Mg$_{2}$Ge$_{3}$O$_{8}$ (space group P6$_{3}$mc, No. 186) was studied in r²SCAN+rVV10, where its formation energy equals -2.24 eV/atom. Within r²SCAN+U, MgCoAs$_{2}$O$_{7}$ (space group P1, No. 1) is found to have a shear modulus of 52 GPa and a Young's modulus of 135 GPa. YBO3 (space group Cmcm) was studied in HSE06 hybrid DFT, where its theoretical least direct gap equals 7.15 eV and its theoretical band gap with spin-orbit coupling equals 7.11 eV. Within G0W0@r²SCAN, double perovskite Ca$_{2}$AlNbO$_{6}$ is found to have a theoretical band gap by G0W0 of 5.76 eV. HeNb$_{4}$Co$_{6}$Si$_{2}$ (space group Amm2, No. 38) (no spin) was studied in r2SCAN meta-GGA, where its volume equals 12.1 Å³/atom. Within HSE06 hybrid DFT, the bismuth scandium sulfide BiScS$_{3}$ (space group R3c, No. 161) is found to have a theoretical least direct gap of 2.46 eV and a theoretical band gap with spin-orbit coupling of 1.63 eV. the thallium copper selenide TlCu$_{3}$Se$_{3}$ (space group R$\bar{3}$, No. 148) was studied in r2SCAN meta-GGA, where its shear modulus equals 13 GPa and its Young's modulus equals 34 GPa. Within r2SCAN meta-GGA, the strontium calcium hafnium oxide SrCaHf$_{2}$O$_{6}$ (space group Imm2, No. 44) is found to have a shear modulus of 92 GPa and a Young's modulus of 234 GPa. intermetallic ThNi$_{2}$Zn$_{9}$(210) surface (space group I4$_{1}$/amd, No. 141) was studied in RPBE, where its adsorption energy of whole H2O in RPBE equals -0.65 eV. Within DD-RSH-CAM with spin-orbit coupling, ZnAlPSe (space group R3m, No. 160) is found to have a theoretical band gap of 3.12 eV. Within r2SCAN meta-GGA, Ca2NiC (space group P-6m2) is found to have a magnetic moment of 0.07 μB/atom. Within HSE06 with spin-orbit coupling where it matters, at 300 K, zincblende magnesium telluride is found to have a density-of-states mass of the holes in HSE06 of 1.48 mₑ. Within r2SCAN meta-GGA, the (11-20) surface of MgZrO3 (space group R3c) is found to have a surface energy of 1.67 J/m2. Measurements on Ba3Lu4O9 (R3) find a volume of 16.24 Å³/atom (diffraction). Within HSE06 hybrid DFT, the barium lutetium oxide Ba$_{3}$Lu$_{4}$O$_{9}$ (space group R3, No. 146) is found to have a volume of 16.2 Å³/atom. Within r²SCAN+rVV10, Zr$_{5}$SiSb$_{3}$ (space group P6$_{3}$/mcm, No. 193) is found to have a bulk modulus of 125 GPa. The (120) facet of cadmium beryllium selenide CdBeSe$_{2}$ (space group Pna2$_{1}$, No. 33) was studied in r²SCAN+rVV10, where its surface energy equals 0.52 J/m2. The F interstitial in HgCdTeS (space group R3m, No. 160) was studied in a hydrogen-like model (on r²SCAN+rVV10's band mass) (remark: a hydrogen-like estimate), where its defect's acceptor level, above the valence-band top equals 0.05 eV and its defect's deepest level, from the nearer band edge equals 0.05 eV. Within r2SCAN meta-GGA, intermetallic Nb$_{2}$RuIr$_{3}$ (space group Cmmm, No. 65) is found to have a theoretical band gap of 0.00 eV. the manganese iron germanide Mn$_{3}$FeGe$_{2}$ (space group Amm2, No. 38) was studied in r²SCAN+rVV10, where its density equals 7.41 g/cm³, its energy above competing phases equals 84 meV/atom, its cohesive energy equals 4.02 eV/atom and its states at Fermi level equals 0.44 per eV per atom. Sm2Mn2Fe15 (space group R-3m) was studied in r2SCAN meta-GGA, where its volume equals 14.2 Å³/atom. The (01$\bar{1}$5) facet of scandium iron boride Sc$_{3}$Fe$_{7}$B$_{2}$ (space group R$\bar{3}$m, No. 166) was studied in r2SCAN meta-GGA, where its work function equals 3.71 eV. Within r2SCAN meta-GGA, the lithium tin phosphide LiSn$_{2}$P$_{3}$ (space group Cmc2$_{1}$, No. 36) is found to have a volume of 24.4 Å³/atom. Cu$_{3}$AsSeS$_{3}$ (space group Cm, No. 8) was studied in a search for surface states (r²SCAN) (remark: may differ on a face or cut of like energy), where its theoretical part of the gap that surface states fill equals 0.16 eV. When Cu2MgSiSe4 (Pmn21) is measured, the density is 4.676 g/cm³ (orthorhombic, single crystal, calculated from X-ray cell). Within r2SCAN meta-GGA, Cu2MgSiSe4 (space group Pmn21) is found to have a density of 4.69 g/cm³, an energy above competing phases of 13 meV/atom and a cohesive energy of 3.68 eV/atom. A native C interstitial in titanium gallium carbide Ti$_{8}$GaC$_{4}$ (space group I4/m, No. 87) was studied in DFT (PBEsol), where its binding energy of one added C atom equals 0.99 eV, its volume that one added C atom takes up equals 3.0 Å³ and its change of the cell's net moment with one C atom added equals 0.00 μB. the rubidium praseodymium telluride RbPrTe$_{4}$ (space group P4/nbm, No. 125) was studied in r²SCANh (remark: 4f levels left out), where its theoretical band gap equals 0.97 eV. Within r2SCAN meta-GGA, Mn2Co3Ga (space group Cmmm) is found to have a spin polarisation of the current, negative for the minority spin of 71 %, a lowest plasma frequency of any direction of 2.67 eV, a highest plasma frequency of any direction of 4.02 eV, a resistivity times mean free path of 14.3 10⁻¹⁶ Ω m², a resistivity times mean free path, along the best axis of 11.8 10⁻¹⁶ Ω m² and a resistivity times mean free path, along the worst axis of 24.1 10⁻¹⁶ Ω m². CuHg2InSe4 (space group Cm) was studied in HSE06+D3, where its magnetic moment equals 0.00 μB/atom. Within r2SCAN meta-GGA, the technetium aluminum germanide TcAlGe (space group I4mm, No. 107) is found to have a formation energy of -0.46 eV/atom. BaAg9Zn2 (space group I41/amd) was studied in r2SCAN meta-GGA, where its volume equals 19.5 Å³/atom. Interstitial H in Co3Ni2 (space group R-3m) was studied in r2SCAN meta-GGA, where its binding energy of one added H atom equals -0.17 eV and its volume that one added H atom takes up equals 2.1 Å³. the gallium titanium oxide GaTi$_{15}$O$_{32}$ (space group P$\bar{4}$m2, No. 115) was studied in DFT (PBEsol), where its bulk modulus equals 186 GPa.